Simulation summary

| crystal | symmetry | case | method | remark | result | expt. |
|---|---|---|---|---|---|---|
| AlPS₄ | P222 | - | DFT-LDA | - | volume 23.1 Å³/atom | volume 23.99 Å³/atom (diffraction) |
| vacancy-ordered double perovskite Cs₂PdI₆ | - | lattice parameters set to Rb₂PdI₆ values | GGA-PBEsol | doubtful | elastic constant C11 16.91 GPa; elastic constant C12 16.96 GPa; elastic constant C44 10.54 GPa; shear modulus (Hill average) 3.40 GPa; Young's modulus (Hill average) 9.57 GPa; Poisson's ratio (Hill average) 0.406 | - |
| TaP4 | P4/mmm | - | HSE03 | - | computed band gap 0.00 eV | - |
| WRuO4 | P-6m2 | - | r2SCAN+D3(BJ)-ATM | - | magnetic moment 0.29 μB/atom | - |
| Y₂ScInN₄ | I4̄m2 | - | GGA-PBE | - | electron effective mass 0.32 m_e | - |
| ordered Mg₀.₅Zn₀.₅O | Imma | - | SevenNet-l3i5 (machine-learned potential) | - | formation energy -2.00 eV/atom | - |
| B4 MgO | - | -2.4% axial strain in the [11̄00] direction | MACE-MPA-0+D3(BJ) (machine-learned potential) | - | volume 11.7 Å³/atom | unstrained MgO (Fm-3m): volume 9.35 Å³/atom (300 K, diffraction) |
| ZnPb₃O₄ | P4mm | - | MACE-MPA-0+D3(BJ) (machine-learned potential) | - | lowest optical phonon at the zone centre (negative if imaginary) 24.07 cm⁻¹ | - |
| WMo3S7Se | P3m1 | +2% biaxial strain in the (0001) plane | GGA-PBEsol | doubtful: the gap is so narrow that the bands may be inverted | hole mass (harmonic mean over directions) 0.781 m_e | - |
| RbPbBr3 | Pm-3m | on the lattice of RbCdBr3 | WC | - | computed band gap 0.26 eV | - |
| LiBiV₂O₇ | C2 | - | MACE-MPA-0 (machine-learned potential) | without LO-TO splitting | highest zone-center phonon 877 cm-1 | - |
| CuPt-ordered In₀.₅Al₀.₅P | R3m | +1.5% axial strain in the [112̄0] direction | rev-vdW-DF2 | - | energy relative to the unstrained cell 1.600 meV/atom; uniaxial stress, positive in tension 1.452 GPa | - |
| half-Heusler LuPtSb | F4̄3m | - | PW91 | - | lowest optical phonon at the zone centre (negative if imaginary) 128.9 cm⁻¹ | - |
| GaAl₂Sb₂As | P3m1 | (101̄0) in-plane biaxial strain of +1% | GGA-PBE | - | lowest optical phonon at the zone centre (negative if imaginary) 45.25 cm⁻¹ | - |
| ZnSiO₃ | R32 | -3% strain along [0001], no Poisson relaxation | GGA-PBEsol | - | mean distance to the nearest neighbour 1.823 Å; shortest distance from Si to its first shell of neighbours 1.775 Å; longest distance from Si to its first shell of neighbours 1.828 Å | - |
| InGaAl₂N₄ | I4̄ | - | PET-OMAD-S (machine-learned potential) | - | volume 11.8 Å³/atom | - |
| Ba₂CaWO₆ | I4/m | (110) biaxial strain, ε∥ = +2.4%, ε⊥ = 0 | GLLB-SC | - | computed smallest direct gap 5.219 eV | unstrained Ba2CaWO6 (I4/m): optical gap 3.6 eV (at room temperature, from the onset of optical absorption) |
| Cd₃ZnS₃Se | R3m | (101̄0) in-plane biaxial strain of +2.4% | HSE | - | computed smallest direct gap 1.966 eV | - |
| Co₄Ta₄Si₇ | I4/mmm | - | GGA-PBE | - | volume 13.1 Å³/atom | - |
| CuPt-ordered Ga₀.₅Al₀.₅As | - | under 0.5 GPa pressure | GGA-PBE | doubtful | static dielectric constant 14.2 | - |
| KCuO | I4/mmm | - | GGA-PBE | doubtful | hole mass (harmonic mean over directions) 4.550 m_e | - |
| fcc Rh | - | - | DFT-LDA | - | volume 13.3 Å³/atom | volume 13.75 Å³/atom (diffraction) |
| ordered Sn₀.₅Ge₀.₅Se | Pmn2₁ | (010) in-plane biaxial strain of -0.75% | rev-vdW-DF2 | - | electron effective mass 0.22 m_e | - |
| rhombohedral Al₄C₃ | R3̄m | (0001) in-plane biaxial strain of +1.5% | DFT-LDA | - | computed band gap 1.34 eV | unstrained Al4C3 (R-3m): band gap 2.3 eV (single crystal, optical absorption) |
| Ca2ZrSnO6 | Fm-3m | - | DFT-LDA | - | volume 12.9 Å³/atom | - |
| HfTa₂Nb₂C₅ | Imm2 | - | GGA-PBE | - | density of states within about 0.2 eV of the Fermi level 0.296 states/eV per atom | - |
| TiSiC₂ | R3m | +1.6% axial strain in the [0001] direction | GGA-PBE | - | electron effective mass 0.81 m_e | - |
| ZnSe | R3m | - | GGA-PBEsol | - | volume 22.4 Å³/atom | ZnSe (F-43m): volume 22.55 Å³/atom (diffraction) |
| TiWAl4 | F222 | - | DFT-LDA | - | magnetic moment 0.00 μB/atom | - |
| Fe2S3 | R-3c | -1.5% uniaxial strain along [0001] | r²SCAN | - | volume 13.7 Å³/atom | - |
| MgSnN2 | R-3m | - | GGA-PBE | - | volume 15.9 Å³/atom | - |
| Cu₂NiSn | Amm2 | (001) in-plane biaxial strain of -1% | SevenNet-0 (machine-learned potential) | - | volume 13.7 Å³/atom | unstrained Cu2NiSn (Fm-3m): volume 13.26 Å³/atom (diffraction) |